When NaBaZrBiO6 (I-4m2) is calculated with r2SCAN meta-GGA, the volume per atom is 14.5 Å³ per atom. When hexagonal LiIO3 (+2% biaxial strain in the (0001) plane, other dimensions held) is calculated with HSE06@PBE, the calculated bandgap is 5.20 eV. As measured, unstrained LiIO3 (P63) has a band gap of 4.37 eV (298 K). When ZrTa3Ge4 (Pmm2) is calculated with DFT (PBE), the volume per atom is 17.7 Å³ per atom. When Th2SbO2I (P4mm) (on the lattice of Th2AsO2I) is calculated with r2SCAN meta-GGA (remark: doubtful: the gap is so narrow that the bands may be crossed or inverted), the calculated direct band gap is 0.099 eV. When Ge2Si3C3Sn2 (R3m) (+2.4% biaxial strain in the (0001) plane) is calculated with r2SCAN meta-GGA, the DOS within ~0.2 eV of E_F is 0.070 states/eV per atom. When Ga4Se3S (P3m1) (+1% biaxial strain in the (0001) plane) is calculated with HSE06@PBE, the calculated direct band gap is 1.379 eV. We ran TPSS on Ta3NbC4 (C2/m) and found that its DOS within ~0.2 eV of E_F is 0.334 states/eV per atom. When HfWO5 (C2) is calculated with SCAN (remark: doubtful: it includes the strain energy of another functional's geometry), the ΔE_f is -2.90 eV/atom. We ran DFT (PBE) on Ge2SiC (P3m1) (+3% biaxial strain in the (0001) plane, other dimensions held) and found that its average nearest-neighbor distance ⟨d_NN⟩ is 2.160 Å, its d_min(Si–first shell) is 2.343 Å and its longest Si–neighbour distance in the first coordination sphere is 2.453 Å. When paraelectric SbSI (Pnma) (+1.2% uniaxial strain along [010]) is calculated with DFT-LDA, the total energy per atom referenced to zero strain is 0.636 meV atom⁻¹ and the uniaxial stress (+ tensile, − compressive) is 0.627 GPa. When InAl3P4 (P3m1) (+2% biaxial strain in the (11-20) plane) is calculated with DFT (PBE), the m_e* is 0.42 m0. When TiCo2 (Fd-3m) (on the lattice of ZrCo2) is calculated with r2SCAN meta-GGA (remark: doubtful), the magnetic moment is 0.70 μB/atom. When Sn2S3Se (P3m1) (-2.4% biaxial strain in the (0001) plane) is calculated with PBEsol+D3, the calculated direct band gap is 0.973 eV. We ran DFT (PBEsol) on VN (P63mc) and found that its volume per atom is 10.4 Å³ per atom. Experimentally, VN (Fm-3m) has a volume of 8.82 Å³/atom (293 K, diffraction). We ran r2SCAN meta-GGA on L12 ScGa3 (remark: doubtful) and found that its mean Fermi velocity ⟨v_F⟩ is 7.110 10⁵ m/s. When ZnTiNiO4 (Imma) is calculated with DFT (PBE), the m_h* (harmonic average over directions) is 1.426 m0 and the largest on-site spin moment is 1.520 μB. When PbHfO3 (Amm2) is calculated with DFT (PBEsol), the ΔE_f is -2.66 eV/atom. We ran GW (G0W0@PBEsol) on CsBa2PI2 (P-6m2) and found that its calculated bandgap is 2.01 eV. We ran r2SCAN meta-GGA on rock salt SnSb (+1% uniaxial strain along [001], other dimensions held) and found that its softest optical mode frequency at q = 0 (negative if unstable) is 45.31 cm-1. We ran r2SCAN+rVV10 on HfSeTe (P3m1) and found that its DOS within ~0.2 eV of E_F is 0.144 states/eV per atom. When VMnB (Fmmm) is calculated with DFT (PBEsol), the ΔE_f is -0.54 eV/atom. When YGe2SbTe5 (P3m1) is calculated with rev-vdW-DF2, the calculated direct band gap is 0.555 eV. We ran DFT (PBEsol) on NbNi2In (P4/mmm) and found that its lattice parameter along the a axis is 3.133 Å, its lattice parameter c is 6.022 Å, its mass density is 9.132 g cm⁻³ and its average nearest-neighbor distance ⟨d_NN⟩ is 2.629 Å. We ran DFT-LDA on Pb4SSe3 (Pmm2) (remark: doubtful) and found that its volume per atom is 26.4 Å³ per atom. When MoWS2Se2 (P-6m2) (+0.75% biaxial strain in the (0001) plane) is calculated with GW (G0W0@PBE) (remark: doubtful), the calculated bandgap is 1.54 eV. Experiment gives MoWS2Se2 (alloy, P63/mmc) an optical gap of 1.74 eV (nanostructure, UV-Vis absorbance). We ran DFT-LDA on Fe3Ni3Se8 (C2/m) (-3% biaxial strain in the (001) plane) (remark: doubtful) and found that its total energy per atom referenced to zero strain is 19.75 meV atom⁻¹. We ran DFT (PBEsol) on ZrN (P6_3/mmc) (-0.8% biaxial strain in the (0001) plane) and found that its lattice parameter along the a axis is 3.140 Å, its lattice parameter c is 5.462 Å, its mass density is 7.494 g cm⁻³, its average nearest-neighbor distance ⟨d_NN⟩ is 2.270 Å, its d_min(Zr–first shell) is 2.270 Å and its longest Zr–neighbour distance in the first coordination sphere is 2.270 Å. In experiments on unstrained ZrN (Fm-3m), the density is 7.32 g/cm³ (theoretical density). When CoNiSi (F-43m) is calculated with PET-OMat-S (machine-learned potential) (remark: without LO-TO splitting), the ω_max(Γ) is 324 cm-1. We ran DFT (PBE) on a sheet of HfSTe and found that its electron affinity (EA) is 5.18 eV. When Pb2SbNbO6 (Pmm2) is calculated with rVV10, the ΔE_f is -1.80 eV/atom. When In4AlN5 (R3m) is calculated with MACE-MPA-0 (machine-learned potential), the shear modulus (VRH average) is 51.74 GPa, the E_VRH is 136.3 GPa, the C11 is 202.1 GPa, the C12 is 84.61 GPa, the C13 is 75.36 GPa and the C33 is 250.4 GPa. We ran DFT (PBE) on TiCoIrAl (Pmmm) and found that its DOS within ~0.2 eV of E_F is 0.557 states/eV per atom and its mean Fermi velocity ⟨v_F⟩ is 3.577 10⁵ m/s.